[CHGNet 0.3.0 (machine-learned potential)] A-type yttrium oxide: volume = 13.9 A^3/atom; vs experiment: Y2O3 (Ia-3): volume 14.87 Å³/atom (diffraction)
[DFT (PBEsol)] KLiMn3O6 (C2), at 8 GPa: net spin moment = 0.27 μ_B/atom
[DFT-LDA] hafnium disulfide, two-dimensional crystal: CBM depth below vacuum = 5.41 eV
[DFT (PBE)] NbMoS3 (P21/m): ρ = 5.463 g/cc, ⟨d_NN⟩ = 2.428 angstrom, a = 6.246 angstrom, b lattice parameter = 3.273 angstrom, c-axis length = 8.729 angstrom, lattice parameter β (conventional cell) = 103.8 deg
[DFT (PBE)] B2 Co3 Ni1 (Fmm2), uniaxial strain ∥ [010]: +1.5%, transverse dimensions constant: ⟨d_NN⟩ = 2.128 angstrom, smallest first-neighbour distance of cobalt = 2.132 angstrom, d_max from Co to its first coordination shell = 2.694 angstrom
[r2SCAN meta-GGA] S1 Se1 W1 (P-3m1), (0001) in-plane biaxial strain of +2% (remark: doubtful: the gap is so narrow that the bands may be inverted): CBM effective mass = 0.48 m0
[DFT (PBEsol)] Hf1 O8 Si2 Sn1 (P2): CBM effective mass = 0.47 m0
[optB88-vdW] As5 Ga1 In5 P1 (P3m1): volume = 28.5 A^3/atom
[DFT-LDA] zinc-blende aluminum phosphide (F-43m), (001) in-plane biaxial strain of +0.8%: CBM effective mass = 0.33 m0
[DFT-LDA] fluorite-type Al2Cu (Fm-3m), (111) in-plane biaxial strain of -0.5%: N(E) within ~0.2 eV of E_F = 0.270 states/eV per atom, average v_F = 11.52 10⁵ m/s, elastic strain energy = 0.465 meV atom⁻¹, average in-plane normal stress (+ tensile, − compressive) = -1.105 GPa
[DFT-LDA] B2 Ni13 Y3 (P6/mmm), at a pressure of 3 GPa: net spin moment = 0.00 μ_B/atom; vs experiment: B2 Ni13 Y3 (phase not stated) at ambient pressure: saturation moment per atom 0.0139 μB (5 K, in 5 T, weak ferromagnetism)
[SevenNet-l3i5 (machine-learned potential)] Co2 Ga1 Sn1 (P4/mmm) (remark: doubtful: it relaxed to a cell whose proportions differ from the given one's by over 8%): volume = 13.8 A^3/atom
[MS2] zinc-blende ZnS (F-43m), +1.5% uniaxial strain along [111], other dimensions held: elastic strain energy = 1.724 meV atom⁻¹, uniaxial stress σ (positive in tension) = 2.085 GPa
[GW (G0W0 from PBE)] zinc-blende InP (F-43m), +2% uniaxial strain along [111], other dimensions held: theoretical band gap = 1.10 eV; vs experiment: unstrained InP (cubic (-43m), F-43m): band gap 1.35 eV
[HSE06 hybrid DFT] Al3BP2As2 (Pmm2): theoretical band gap = 1.44 eV
[DFT (PBE)] SnGe2O6 (C2), -1.2% biaxial strain in the (001) plane (remark: doubtful): hole effective mass (harmonic mean over directions) = 5.676 m0